Simulation summary

LDA gives a two-dimensional crystal of GaSb a work function of 4.48 eV.

PBEsol gives Ni2CrTiSb2 (R3m) a calculated band gap of 0.00 eV.

GW (G0W0 from PBE) gives Ga4P2SbAs (Cm) (1 + 1 superlattice) a calculated band gap of 0.85 eV.

r2SCAN predicts that SnMgAg2Y2 (P3m1) (1 + 1 superlattice) has a density of 6.180 g/cm³, a mean distance to the nearest neighbour of 2.881 Å, a lattice constant a of 4.694 Å, a lattice constant c of 7.554 Å, a mean distance from Sn to its 10 nearest neighbours of 3.136 Å and a mean distance from Mg to its 10 nearest neighbours of 3.136 Å.

SCAN predicts that AlInGa2N2As2 (Pmm2) (2 + 2 superlattice) (remark: doubtful: it includes the strain energy of another functional's geometry) has an energy of formation of -0.24 eV/atom.

PBEsol predicts that vacancy-ordered double perovskite SnCs2Br6 has a calculated band gap of 1.26 eV.

PBEsol gives Sn2Pd2AuCuAg2 (Pm) (2 + 2 superlattice) an energy of formation of -0.21 eV/atom.

PBE+D3(BJ) gives a two-dimensional crystal of Bi2S3 (two layers, parallel, S over S) an electron affinity of 5.27 eV.

PBEsol+D3 predicts that a two-dimensional crystal of GaInSSe (two layers, parallel, Se over S) has a calculated smallest direct gap of 1.274 eV.

LDA predicts that FeCoPt4Ni2 (Pmmm) (2 + 2 superlattice) has a net moment of 0.83 μB/atom.

PBE+D3(BJ) gives a two-dimensional crystal of PtTe2 (two layers, turned 180°, Te over Te) an ionization energy of 4.54 eV.

MACE-MPA-0+D3(BJ) (machine-learned potential) predicts that MoSeTe (P-6m2) has a volume of 22.3 Å³/atom.

PET-OMat-S (machine-learned potential) gives ZrTiCr2N4 (P4/mmm) (2 + 2 superlattice) a volume of 10.1 Å³/atom.

MACE-MPA-0 (machine-learned potential) predicts that Ni2Pt2GeSi3 (Pm) (1 + 1 superlattice) has a volume of 14.1 Å³/atom.

rSCAN predicts that BiAuNCl (R3m) has a density of states within about 0.4 eV of the Fermi level of 0.570 states/eV per atom.

PBEsol gives Rh2YLaAs2 (Imm2) (1 + 1 superlattice) a density of states within about 0.4 eV of the Fermi level of 0.548 states/eV per atom.

r2SCAN gives Al2ScYN4 (Cm) a mean distance from Al to its 6 nearest neighbours of 2.178 Å.

PBE predicts that ZrHf (P-6m2) (3 + 3 superlattice) has a resistivity times mean free path, ρλ (along c) of 17.98 10⁻¹⁶ Ω m².

PBEsol gives Al2B2N2AsP (P3m1) (3 + 3 superlattice) a volume of 11.9 Å³/atom.

PBE gives a two-dimensional crystal of WS2 (two layers, parallel, S over W) (remark: doubtful) an ionization energy of 5.28 eV.

PBE+D3(BJ) predicts that HfCl4 (P2/c) has a calculated band gap of 3.96 eV.

PBE+D3(BJ) gives a two-dimensional crystal of HfSe2 (two layers, parallel, Se over a deeper Se) an electron affinity of 5.02 eV.

HSEsol gives a two-dimensional crystal of PbI2 (two layers, parallel, I over a deeper I) a calculated smallest direct gap of 3.148 eV.

LDA gives Ge4S2TeSe (Pm) (2 + 2 superlattice) (remark: doubtful) a mean electron mass of 0.26 m_e.

PET-OMAD-S (machine-learned potential) predicts that Sc2AlGaN4 (P3m1) (3 + 3 superlattice) has a volume of 12.5 Å³/atom.

PBE gives Sc2ZrAs2SeS (Pmmm) (1 + 1 superlattice) a density of states within about 0.4 eV of the Fermi level of 0.380 states/eV per atom.

When Ti (P63/mmc) is measured, the volume is 17.66 Å³/atom (diffraction). PET-OMAD-S (machine-learned potential) gives alpha-Ti (P63/mmc) a volume of 16.7 Å³/atom.

PBE+D3(BJ) predicts that a two-dimensional crystal of VTe2 (two layers, parallel, Te over a deeper Te) has a lattice constant a of 3.529 Å, a mean distance to the nearest neighbour of 2.673 Å, a height between the outermost atoms of 9.974 Å and a spacing of the two layers' centres of 6.488 Å.

LDA predicts that a sheet of GeC (two layers, turned 180°, C over Ge) has an electron affinity of 3.00 eV.

MACE-MPA-0 (machine-learned potential) gives PdNiCo2Si3Ge (Pm) (2 + 2 superlattice) a volume of 12.9 Å³/atom.

PBE gives BiNbLi2O6 (R-3) (1 + 1 superlattice) an energy of formation of -1.86 eV/atom.

PBEsol predicts that PtNiPd2Ge4 (Pm) (1 + 1 superlattice) has a density of 10.29 g/cm³, a mean distance to the nearest neighbour of 2.437 Å, a lattice constant a of 5.617 Å, a lattice constant b of 3.578 Å, a lattice constant c of 6.078 Å and a β of the conventional cell of 90.09 °.